Computed values

AgAlTe2 in I-42d, Zr substituting for Al, 1 in 10; r2SCAN50; computed widest gap near the Fermi level: 4.157 eV; computed gap between filled and empty levels: 4.157 eV; net spin moment of the cell: 1 μB; largest spin moment on one atom: 0.715 μB [lab value: undoped AgAlTe2 (I-42d): band gap = 2.27 eV (300 K, room-temperature measurement quoted from Tell et al.)]